Computed values

Formula & Space group & Case & Theory & Result & observed \\
\hline
Hf$_{4}$Si$_{3}$As$_{5}$ & Pm & - & r²SCAN & rigidity modulus 85 GPa; Young modulus 208 GPa & - \\
Sr$_{12}$Ge$_{3}$SiO$_{8}$ & P4$_{2}$/nmc & (110) facet & r²SCAN & surface energy σ 0.66 J/m2 & - \\
Co$_{5}$Ga$_{4}$Te$_{2}$ & R$\bar{3}$m & - & r²SCAN & atomic volume 15.5 Å^3/atom & - \\
Ce2Hf5N9 & C2/m & - & r²SCAN & bulk modulus K 203 GPa & - \\
BaInSe & P4/nmm & - & r2SCAN+rVV10 & total magnetic moment per atom 0.00 Bohr magnetons per atom & - \\
NiHf(BO3)2 & C2/c & - & r2SCAN+U & maximum local magnetic moment 1.70 μB; magnetization 0.00 T; lowest energy among non-FM spin configurations, referenced to FM -4 meV per magnetic atom & - \\
CaSn2As2 & R-3m & - & r2SCAN+rVV10 & rigidity modulus 36 GPa; Young modulus 86 GPa & - \\
MgMoN$_{2}$ & R$\bar{3}$m & - & r²SCAN & atomic volume 9.8 Å^3/atom & MgMoN2 (P63/mmc): volume 9.68 Å³/atom (298 K, diffraction) \\
GdCd7Zn8SbTe7Se8 & R3m & - & r2SCAN+rVV10 & rigidity modulus 17 GPa; Young modulus 45 GPa & - \\
Mg$_{7}$PtV$_{16}$O$_{48}$ & P$\bar{1}$ & - & r²SCAN & total magnetic moment per atom 0.00 Bohr magnetons per atom & - \\
Ba$_{5}$Mg$_{18}$Ge$_{13}$ & P$\bar{6}$2m & (11$\bar{2}$0) facet & r²SCAN & r2SCAN E$_{ads}$(NH$_{3}$, molecular) -0.98 eV & - \\
TiTa4N5 & R-3m & (01-15) surface & r²SCAN & surface energy σ 2.82 J/m2 & - \\
La$_{2}$HfTe$_{4}$Se & Pnma & - & r2SCAN+rVV10 & atomic volume 29.1 Å^3/atom & - \\
Ba$_{3}$O(TeO$_{3}$)$_{2}$ & P2/c & - & r²SCAN & calculated E$_{g}$^dir 2.73 eV & - \\
NaLiCdSnS4 & P2/m & - & HSE06+D3 & total magnetic moment per atom 0.00 Bohr magnetons per atom & - \\
Ni$_{3}$AuGe$_{4}$ & Pm & - & r²SCAN & rigidity modulus 28 GPa; Young modulus 78 GPa & - \\
PtTh$_{2}$N$_{2}$ & P$\bar{3}$m1 & - & r²SCAN & total magnetic moment per atom 0.00 Bohr magnetons per atom & - \\
CaCdHf2O6 & R3 & - & r²SCAN & bulk modulus K 176 GPa & - \\
TaAsO$_{4}$ & P2$_{1}$/c & - & r²SCAN & E$_{form}$ -2.30 eV/atom & - \\
NaBa2PI2 & P-3m1 & - & r2SCAN+rVV10 & total magnetic moment per atom 0.00 Bohr magnetons per atom & - \\
Bi(IO$_{3}$)$_{3}$ & P2$_{1}$/c & - & r²SCAN & E$_{form}$ -0.52 eV/atom & - \\
Cd2Al2Te5 & C2 & - & r2SCAN+rVV10 & E$_{form}$ -0.53 eV/atom & - \\
AgBi$_{2}$Te$_{4}$ & P$\bar{3}$m1 & (0001) facet & r2SCAN+rVV10 & surface energy σ 0.16 J/m2 & - \\
B2 iron monosilicide & - & dilute Sn impurity & r²SCAN & solution energy of Sn on the Si site 3.05 eV; solution energy of Sn on the Si site at saturation 3.05 eV; Sn_Si defect relaxation volume ΔV$_{rel}$ 9.9 Å^3 & - \\
CsCu2S2 & I4/mmm & - & r²SCAN & rigidity modulus 23 GPa; Young modulus 59 GPa & - \\
Hf$_{2}$Zr$_{2}$C$_{3}$Bi$_{2}$ & P$\bar{3}$m1 & - & PBEsol & total magnetic moment per atom 0.00 Bohr magnetons per atom & - \\
La3BeCN2 & P4/mmm & - & r²SCAN & E$_{form}$ -0.93 eV/atom & - \\
ZrAu & P4mm & - & r²SCAN & atomic volume 20.0 Å^3/atom & - \\
CuAlS$_{2}$ (copper aluminum disulfide) & Pmc2$_{1}$ & Be on the Al site & r2SCAN+rVV10, against HSE06's band edges & acceptor level above the VBM 0.36 eV; ionisation energy of the defect's deepest level with respect to the closer band edge 0.36 eV; classical capture barrier 11.78 eV & - \\
Ni3Al2Si3 & Pmmn & (102) surface, no spin & r²SCAN & surface energy σ 1.56 J/m2 & - \\
BaCoGaGe$_{2}$ & I4mm & (110) facet & r²SCAN & workfunction 3.49 eV & - \\
TaNi$_{12}$Ge$_{3}$ & P4/mmm & - & r²SCAN & E$_{form}$ -0.25 eV/atom & - \\